Calculated properties

Calculations on BaHfC2 in R3m with DFT-PBEsol yield a crystallographic density D<sub>x</sub> of 6.673 g/cm³, a mean nearest-neighbour (NN) spacing of 2.209 Å, a cell parameter a of 3.890 Å, a unit cell dimension c of 19.36 Å and a mean first-shell distance ⟨R⟩ for the C site of 2.197 Å.
With DFT-PBE, we obtain for Mo<sub>4</sub>O<sub>5</sub> in No. 87 (remark: doubtful: the cell's symmetry or starting geometry may have kept it from a lower structure) a crystallographic density D<sub>x</sub> of 7.695 g/cm³, a mean nearest-neighbour (NN) spacing of 2.110 Å, a cell parameter a of 6.963 Å, a unit cell dimension c of 4.128 Å and a mean Mo-site bond distance (CN = 6) of 2.159 Å.
Calculations on TiHf<sub>2</sub>CN<sub>2</sub> in No. 44 with DFT-r2SCAN yield a crystallographic density D<sub>x</sub> of 10.99 g/cm³, a mean nearest-neighbour (NN) spacing of 2.209 Å, a cell parameter a of 3.161 Å, a lattice parameter b of 4.489 Å, a unit cell dimension c of 9.477 Å and a mean Ti-site bond distance (CN = 6) of 2.227 Å.
With DFT-PBEsol, we obtain for MnSi<sub>2</sub> in No. 140 a crystallographic density D<sub>x</sub> of 5.037 g/cm³, a mean nearest-neighbour (NN) spacing of 2.386 Å, a cell parameter a of 5.637 Å, a unit cell dimension c of 4.610 Å and a mean Mn-site bond distance (CN = 10) of 2.403 Å. Experimentally, MnSi2 (tetragonal) has a density of 5.24 g/cm³.
Calculations on WC<sub>2</sub> in No. 180 with DFT-r2SCAN yield a crystallographic density D<sub>x</sub> of 12.91 g/cm³, a mean nearest-neighbour (NN) spacing of 2.156 Å, a cell parameter a of 4.118 Å, a unit cell dimension c of 5.459 Å and a mean C-site bond distance (CN = 10) of 2.293 Å.
Calculations on NbTiGe<sub>2</sub>Si<sub>2</sub> in No. 22 with DFT-PBEsol yield a crystallographic density D<sub>x</sub> of 6.356 g/cm³, a mean nearest-neighbour (NN) spacing of 2.575 Å, a cell parameter a of 4.889 Å, a lattice parameter b of 8.428 Å, a unit cell dimension c of 8.679 Å and a mean Nb-site bond distance (CN = 10) of 2.734 Å.
With DFT-PBE, we obtain for GaIn<sub>3</sub>NAs<sub>3</sub> in No. 160 a crystallographic density D<sub>x</sub> of 5.395 g/cm³, a mean nearest-neighbour (NN) spacing of 2.463 Å, a cell parameter a of 4.130 Å, a unit cell dimension c of 40.81 Å and a mean N-site bond distance (CN = 4) of 2.363 Å.
With DFT-PBEsol, we obtain for Ga<sub>3</sub>NAs<sub>2</sub> in No. 44 a crystallographic density D<sub>x</sub> of 5.666 g/cm³, a mean nearest-neighbour (NN) spacing of 2.130 Å, a cell parameter a of 3.725 Å, a lattice parameter b of 11.25 Å, a unit cell dimension c of 5.216 Å and a mean N-site bond distance (CN = 4) of 2.032 Å.
Calculations on Ca<sub>3</sub>BaO<sub>4</sub> in No. 12 with DFT-PBEsol yield a crystallographic density D<sub>x</sub> of 4.294 g/cm³, a mean nearest-neighbour (NN) spacing of 2.381 Å, a cell parameter a of 11.65 Å, a lattice parameter b of 3.496 Å, a unit cell dimension c of 6.202 Å and a lattice parameter β (conventional cell) of 100.2 degrees.
Calculations on LaCsCl<sub>4</sub> in No. 166 with DFT-PBEsol yield a crystallographic density D<sub>x</sub> of 3.518 g/cm³, a mean nearest-neighbour (NN) spacing of 2.922 Å, a cell parameter a of 5.025 Å, a unit cell dimension c of 26.79 Å and a mean La-site bond distance (CN = 8) of 2.917 Å.
With DFT-PBEsol, we obtain for MgRb<sub>2</sub>C<sub>2</sub>O<sub>6</sub> in No. 166 a crystallographic density D<sub>x</sub> of 3.652 g/cm³, a mean nearest-neighbour (NN) spacing of 1.647 Å, a cell parameter a of 5.224 Å, a unit cell dimension c of 18.20 Å and a mean Rb-site bond distance (CN = 6) of 2.814 Å.
With DFT-PBEsol, we obtain for TiSi3O8 in P2/m a crystallographic density D<sub>x</sub> of 4.247 g/cm³, a mean nearest-neighbour (NN) spacing of 1.800 Å, a cell parameter a of 4.294 Å, a lattice parameter b of 2.734 Å, a unit cell dimension c of 8.665 Å and a lattice parameter β (conventional cell) of 90.07 degrees.
With DFT-PBEsol, we obtain for Cu<sub>2</sub>In in No. 191 a crystallographic density D<sub>x</sub> of 9.145 g/cm³, a mean nearest-neighbour (NN) spacing of 2.571 Å, a cell parameter a of 4.269 Å, a unit cell dimension c of 2.783 Å and a mean In-site bond distance (CN = 12) of 2.823 Å.
With DFT-PBEsol, we obtain for Ga<sub>4</sub>Mn in No. 229 (+2.4% biaxial strain in the (001) plane) a crystallographic density D<sub>x</sub> of 6.384 g/cm³, a mean nearest-neighbour (NN) spacing of 2.417 Å, a d<sub>min</sub>(Mn–first shell) of 2.417 Å, a d<sub>max</sub> from Mn to its first coordination shell of 2.417 Å and a strain perpendicular to the (001) plane of -1.449 %.
With DFT-r2SCAN, we obtain for SnCu<sub>2</sub>Pd in No. 187 a crystallographic density D<sub>x</sub> of 8.709 g/cm³, a mean nearest-neighbour (NN) spacing of 2.496 Å, a cell parameter a of 4.000 Å, a unit cell dimension c of 4.848 Å and a mean Pd-site bond distance (CN = 6) of 2.599 Å.
With DFT-r2SCAN, we obtain for dhcp Al in P63/mmc a crystallographic density D<sub>x</sub> of 2.814 g/cm³, a mean nearest-neighbour (NN) spacing of 2.818 Å, a cell parameter a of 2.818 Å, a unit cell dimension c of 9.260 Å and a shortest interatomic distance involving Al of 2.818 Å. Experimentally, Al (phase not stated) has a density of 2.7 g/cm³ (4.2 K, 99.7% purity).
Calculations on Zn<sub>2</sub>Au<sub>3</sub> in No. 166 with DFT-PBE yield a crystallographic density D<sub>x</sub> of 14.18 g/cm³, a mean nearest-neighbour (NN) spacing of 2.761 Å, a cell parameter a of 2.942 Å, a unit cell dimension c of 33.83 Å and a mean Au-site bond distance (CN = 12) of 2.920 Å.
With DFT-PBEsol, we obtain for SnPbSSe in No. 11 a crystallographic density D<sub>x</sub> of 6.994 g/cm³ and a mean nearest-neighbour (NN) spacing of 2.908 Å.
Calculations on TiPS3 in R-3 with PBE+D3(BJ) yield a crystallographic density D<sub>x</sub> of 3.204 g/cm³, a mean nearest-neighbour (NN) spacing of 2.144 Å, a cell parameter a of 5.859 Å, a unit cell dimension c of 18.31 Å and a mean first-shell distance ⟨R⟩ for the S site of 2.059 Å.
With PBE+D3(BJ), we obtain for Ga<sub>2</sub>Tl<sub>2</sub>Se<sub>3</sub>Te in No. 156 a crystallographic density D<sub>x</sub> of 6.665 g/cm³, a mean nearest-neighbour (NN) spacing of 2.631 Å, a cell parameter a of 4.015 Å, a unit cell dimension c of 16.29 Å and a mean Tl-site bond distance (CN = 4) of 2.753 Å.
With DFT-PBEsol, we obtain for K<sub>2</sub>SeBr<sub>6</sub> in No. 225 (+1.5% biaxial strain in the (001) plane) a crystallographic density D<sub>x</sub> of 3.765 g/cm³, a mean nearest-neighbour (NN) spacing of 2.809 Å, a d<sub>min</sub>(K–first shell) of 3.657 Å, a d<sub>max</sub> from K to its first coordination shell of 3.714 Å and a strain perpendicular to the (001) plane of -1.681 %.
With DFT-PBE, we obtain for NiCoFeRe in No. 47 (remark: not the ground state) a crystallographic density D<sub>x</sub> of 12.93 g/cm³, a mean nearest-neighbour (NN) spacing of 2.499 Å, a cell parameter a of 3.487 Å, a lattice parameter b of 3.582 Å, a unit cell dimension c of 3.698 Å and a mean Re-site bond distance (CN = 12) of 2.538 Å.
Calculations on CuMgSe2 in P-6m2 with PBE+D3(BJ) yield a crystallographic density D<sub>x</sub> of 4.499 g/cm³, a mean nearest-neighbour (NN) spacing of 2.451 Å, a cell parameter a of 4.147 Å, a unit cell dimension c of 18.27 Å and a mean first-shell distance ⟨R⟩ for the Se site of 2.474 Å.
Calculations on AlH<sub>3</sub> in No. 63 with DFT-PBE yield a crystallographic density D<sub>x</sub> of 1.248 g/cm³, a mean nearest-neighbour (NN) spacing of 1.721 Å, a cell parameter a of 6.527 Å, a lattice parameter b of 11.12 Å, a unit cell dimension c of 6.599 Å and a mean H-site bond distance (CN = 2) of 1.722 Å. Measurements on it find a = 6.47, b = 11.117, c = 6.562 Å (powder neutron diffraction, on the paper's own axes). Measurements on AlH3 (R-3c) find a density of 1.48 g/cm³.